Computed values

With non-SCC DFTB (tight binding), we obtain for silica (R32) a V/N of 15 Å3/atom. When SiO2 (P3221) is measured, the volume is 12.58 Å³/atom (298 K, diffraction).
With DFT-LDA, we obtain for Sc3Au2Cu (P4/mmm) a V/N of 18 Å3/atom.
Calculations on NbAl5 (Amm2) with SCAN yield a V/N of 16 Å3/atom.
With HSE06 hybrid DFT, we obtain for Ga4NSbPAs (I-4) a V/N of 20 Å3/atom.
With r2SCAN meta-GGA, we obtain for CdTa2O6 (Imm2) a V/N of 13 Å3/atom.
Calculations on Ir2PtCu2Al3 (Cmm2) with r2SCAN meta-GGA yield a V/N of 14 Å3/atom.
Calculations on ScInS2 (R-3m) with r2SCAN meta-GGA yield a V/N of 23 Å3/atom.
Calculations on cadmium pyroarsenate (C2/c) with MACE-MPA-0 (machine-learned potential) yield a V/N of 15 Å3/atom. Measurements on Cd2As2O7 (C2/m) find a volume of 13.55 Å³/atom (293 K, diffraction).
With DFT (PBEsol), we obtain for lead metaniobate (C2/m) a V/N of 15 Å3/atom. Measurements on PbNb2O6 (R3m) find a volume of 13.62 Å³/atom (diffraction).
Calculations on Sr2CuGe (R3m) with r2SCAN meta-GGA yield a V/N of 33 Å3/atom.
With rev-vdW-DF2, we obtain for ScSF (P4/nmm) a V/N of 14 Å3/atom.
With SOGGA, we obtain for ordered InAs0.8Sb0.2 (I-4m2) (+2.4% uniaxial strain along [001]) a V/N of 29 Å3/atom.
Calculations on ordered Mg2Ta0.5Nb0.5N3 (Cm) with DFT (PBEsol) yield a V/N of 13 Å3/atom.
Calculations on BaIrNiCu (R3m) (+0.8% biaxial strain in the (0001) plane) with PET-OMat-S (machine-learned potential) yield a V/N of 22 Å3/atom.
With AM05, we obtain for ScIn2Al (I-4m2) a V/N of 21 Å3/atom.
Calculations on tricopper silicide (Pm-3m) with MACE-MPA-0 (machine-learned potential) yield a V/N of 12 Å3/atom.
With PET-OMat-S (machine-learned potential), we obtain for In4N2PAs (I-4) a V/N of 21 Å3/atom.
Calculations on ordered Sc2Se1.5S0.5Te (C2) (-2% biaxial strain in the (010) plane) with PET-MAD-S 1.6+D3(BJ) (machine-learned potential) yield a V/N of 25 Å3/atom.
Calculations on AgIn3As2Se2 (P-4m2) with DFT (PBEsol) yield a V/N of 28 Å3/atom.
Calculations on ScMnCo4 (F-43m) with HSE12s yield a V/N of 16 Å3/atom.
Calculations on Cs2Rb2BeP2 (R-3m) with WC yield a V/N of 37 Å3/atom.
With OFR2, we obtain for hexagonal cadmium sulphide (-0.75% uniaxial strain along [1-100]) a V/N of 25 Å3/atom. Experimentally, unstrained CdS (P63mc) has a volume of 25.12 Å³/atom (diffraction).
Calculations on RhPt2Sn (P4/mmm) (+1.2% uniaxial strain along [110]) with PET-OMat-S (machine-learned potential) yield a V/N of 16 Å3/atom.
With HSE06 hybrid DFT, we obtain for baddeleyite-type lutetium oxyfluoride a V/N of 13 Å3/atom.